With r²SCAN, we obtain for the (0001) surface of β-Ge3N4 [P63/m] (4.6 Å film) (remark: doubtful: it includes the strain energy of another functional's geometry) an E_surf of 2.4 J/m².
With GGA-PBE, we obtain for Sc4AlInN6 [C2, no. 5] an average distance between In and its 6 nearest neighbours of 2.309 angstrom and an average distance between Al and its 6 nearest neighbours of 2.167 angstrom.
With GGA-PBE, we obtain for a neutral hydrogen interstitial in Ge3Si [P-1, no. 2] (32-atom host supercell) a calculated max. energy gap near E_F of 0.291 eV and a calculated energy separation between the highest filled and lowest empty states of 0.000 eV.
With PBE+D3(BJ), we obtain for a 2D sheet of BiSbTe3 [C2/m, no. 12] (2L) a cleaving energy of 0.5 J/m².
Calculations on a nitrogen atom occupying a carbon lattice site (site 5 of 6) in TaTi2Si3C6 [P3m1, no. 156] (N doping level: 4.17%) with r²SCAN (remark: doubtful) yield a density of electronic states g(E) within roughly 0.4 eV on either side of the Fermi level of 0.142 states/eV per atom.
With LDA, we obtain for CuPt-ordered InGaSb2 (remark: doubtful: it includes the strain energy of another functional's geometry) an enthalpy of formation of -0.1 eV atom⁻¹.
Calculations on a neutral Sn vacancy in ZrSn3S8 [R-3m] (24-atom cell) with GGA-PBE yield a calculated max. energy gap near E_F of 0.860 eV and a calculated energy separation between the highest filled and lowest empty states of 0.860 eV.
Calculations on Al8P4SbAs3 [R3m, no. 160] with GGA-PBE (remark: doubtful: it includes the strain energy of another functional's geometry) yield a ΔE_mix vs. R3m Al2PAs and R3m Al2PSb of 8.965 meV per atom.
With GGA-PBE, we obtain for ZrTiCoSi2 [I-4m2, no. 119] a density of electronic states g(E) within roughly 0.4 eV on either side of the Fermi level of 0.827 states/eV per atom, a spin polarisation in the vicinity of the Fermi level of 23.47 % and a maximum spin magnetic moment on a single atom of 0.680 μ_B.
Calculations on a (0 1 0)-oriented surface of Hg3Zn2SeTe4 [Cm, no. 8] (t_film = 4.5 Å) with GGA-PBE yield an E_surf of 0.1 J/m².
Calculations on SiSb2O7 [P6_3/m, no. 176] with r²SCAN yield a volume per atom of 15 Å³/atom.
Calculations on the neutral nitrogen vacancy in anti-rutile Ti2N (24-atom host supercell) with GGA-PBE yield a density of electronic states g(E) within roughly 0.4 eV on either side of the Fermi level of 0.640 states/eV per atom.
Calculations on a zirconium atom occupying a scandium lattice site (site 3 of 3) in Sc3Zn2InO8 [Cm, no. 8] (substituted fraction x = 1/6) with PET-MAD-S 1.6+D3(BJ) (machine-learned potential) yield an energy of substitution of 1.0 eV.
With r2SCAN+D3(BJ)-ATM, we obtain for the (100) surface of TiIrO4 [Cmmm] (6.4 Å film) an E_surf of 1.5 J/m².
Calculations on a (1 0 0)-oriented surface of Y2Sc3N5 [C2/m, no. 12] (t_film = 9.5 Å) with GGA-PBEsol yield an ionisation energy of 3.1 eV.
Calculations on ZrTi [C2/m, no. 12] with LAK yield a calculated band-gap energy of 0.0 eV.
With RPBE, we obtain for Ag4Al3InTe8 [C2] (remark: doubtful: it includes the strain energy of another functional's geometry) a ΔE_mix vs. I-42d AgInTe2 and I-42d AgAlTe2 of 1.301 meV per atom.
With GGA-PBE, we obtain for a (1 0 0)-oriented surface of Ga5P4Sb [Imm2, no. 44] (t_film = 6.0 Å) a conduction band minimum below the vacuum level of 4.8 eV.
Calculations on PtNi3Al4 [P4/mmm] with r2SCAN+rVV10 yield a density of electronic states g(E) within roughly 0.2 eV on either side of the Fermi level of 0.398 states/eV per atom.
Calculations on a (0 1 0)-oriented surface of alumotantite (AlTaO4) (t_film = 5.6 Å) with AM05 yield an ionisation energy of 7.4 eV.
Calculations on Cu substituting for Pd in PdNiAuAg [Cm] (25% Cu) with LDA (remark: doubtful) yield a density of electronic states g(E) within roughly 0.4 eV on either side of the Fermi level of 0.864 states/eV per atom and a spin polarisation in the vicinity of the Fermi level of -11.05 %.
With PET-OMAD-S+D3(BJ) (machine-learned potential), we obtain for 2H-GaS a volume per atom of 20 Å³/atom. When it is measured, the volume is 21.57 Å³/atom (diffraction).
Calculations on neutral gallium on the indium site (site 1 of 4) in In2GaP3 [P3m1, no. 156] (36 atoms per supercell, pure elements as reference) with optB88-vdW (remark: doubtful: it includes the strain energy of another functional's geometry) yield an E_form of -0.6 eV.
Calculations on Janus PtSSe [P3m1] with LDA (remark: doubtful) yield a density of electronic states g(E) within roughly 0.2 eV on either side of the Fermi level of 0.165 states/eV per atom.